{"compound": "SnSi4", "space_group": "#166", "system": "+1.2% (10-10) biaxial strain", "method": "PBE", "strain energy [meV per atom]": 3.306, "average in-plane normal stress (+ tensile, − compressive) [GPa]": 1.844}
{"compound": "tetrairon mononitride", "space_group": "#221", "system": "non-spin-polarized", "method": "WC", "remark": "doubtful: it includes the strain energy of another functional's geometry", "energy difference E − E(FM start) [meV per Fe atom]": 229.1}
{"compound": "GeHfCSn", "space_group": "P3m1", "method": "LDA", "calculated band-gap energy [eV]": 0.0}
{"compound": "TaRu", "space_group": "#221", "system": "constrained to the ZrRu lattice", "method": "PBE", "electronic density of states near the Fermi level (within about 0.2 eV) [states/eV per atom]": 1.744, "elastic tensor component C11 [GPa]": 48.12, "elastic tensor component C12 [GPa]": 225.6, "elastic tensor component C44 [GPa]": 51.42}
{"compound": "TiReS3Se", "space_group": "P3m1", "method": "PBE+D3(BJ)", "density ρ [g cm⁻³]": 6.148, "nearest-neighbor distance averaged over all atoms [Å]": 2.422, "lattice parameter a [Å]": 3.295, "unit-cell parameter c [Å]": 11.76, "mean bond length between the Ti site and its 6 nearest neighbours [Å]": 2.473}
{"compound": "PtRhCu2", "space_group": "#12", "method": "PBEsol", "electronic density of states near the Fermi level (within about 0.2 eV) [states/eV per atom]": 0.968, "average Fermi velocity [10⁵ m/s]": 3.793, "intraband plasma frequency ωp (isotropic average) [eV]": 6.292, "direction-averaged ρλ [10⁻¹⁶ Ω m²]": 6.315}
{"compound": "Ti4TaNb2Al9", "space_group": "Pmmm", "system": "+1% biaxial strain in the (010) plane", "method": "PBEsol", "electronic density of states near the Fermi level (within about 0.4 eV) [states/eV per atom]": 0.607}
{"compound": "HfZrTa2W2", "space_group": "#51", "method": "PET-OMAD-S (machine-learned potential)", "remark": "without LO-TO splitting", "highest optical phonon frequency at Γ [cm-1]": 244}
{"compound": "MnFe2Pd2Ni7", "space_group": "P4mm", "method": "PET-OMat-S (machine-learned potential)", "formation energy from the elements [eV per atom]": -0.1}
{"compound": "BiMnO3", "space_group": "Pnma", "method": "PBE+U", "cell volume per atom [A^3/atom]": 13}
{"compound": "α-sodium aluminum dioxide", "method": "r²SCAN", "effective mass of electrons [m_0]": 0.41}
{"compound": "HfZrSe3Te", "space_group": "#11", "method": "PBE+D3(BJ)", "lattice parameter a [Å]": 9.030, "b [Å]": 3.754, "unit-cell parameter c [Å]": 9.036, "density ρ [g cm⁻³]": 6.885, "nearest-neighbor distance averaged over all atoms [Å]": 2.697, "β (conventional cell) [degrees]": 92.63}
{"compound": "rock-salt LiCl", "space_group": "Fm-3m", "method": "LDA", "mh* (harmonic average over directions) [m_0]": 1.260}
{"compound": "Pb2Fe3O5", "space_group": "#10", "method": "r²SCAN", "total magnetic moment per atom [Bohr magnetons per atom]": 0.0}
{"compound": "HfNbO4", "space_group": "#18", "method": "r²SCAN", "cell volume per atom [A^3/atom]": 12}
{"compound": "MgPb2O3", "space_group": "#99", "method": "LDA", "mh* (harmonic average over directions) [m_0]": 1.270}
{"compound": "GaScCl6", "space_group": "R3", "method": "PBE+D3(BJ)", "calculated direct gap Eg,dir [eV]": 3.307}
{"compound": "K6MnSe4", "space_group": "#186", "system": "ferromagnetically ordered", "method": "PBEsol", "lattice parameter a [Å]": 10.14, "unit-cell parameter c [Å]": 7.871, "density ρ [g cm⁻³]": 2.866, "nearest-neighbor distance averaged over all atoms [Å]": 2.931, "experiment": "K6MnSe4 (P63mc): a = 10.263, c = 7.885 Å (diffraction)"}
{"compound": "HgZnSe2", "space_group": "P-3m1", "method": "PET-OMAD-S+D3(BJ) (machine-learned potential)", "cell volume per atom [A^3/atom]": 24}
{"compound": "RuIrCuPt", "space_group": "#99", "method": "SevenNet-l3i5 (machine-learned potential)", "VRH shear modulus G [GPa]": 67.85, "aggregate Young's modulus Y (VRH) [GPa]": 181.9, "elastic tensor component C11 [GPa]": 384.7, "elastic tensor component C12 [GPa]": 130.0, "elastic tensor component C13 [GPa]": 152.8, "elastic tensor component C33 [GPa]": 183.9}
{"compound": "Ga2AlSb3", "space_group": "#119", "method": "MACE-MPA-0 (machine-learned potential)", "cell volume per atom [A^3/atom]": 30}
{"compound": "Cd5S4Se", "space_group": "#160", "method": "PBEsol", "calculated direct gap Eg,dir [eV]": 0.652}
{"compound": "B4Sb3P", "space_group": "#215", "method": "MACE-MPA-0 (machine-learned potential)", "cell volume per atom [A^3/atom]": 17}
{"compound": "Na6CdI8", "space_group": "#225", "method": "r2SCAN+D3(BJ)", "calculated band-gap energy [eV]": 3.0}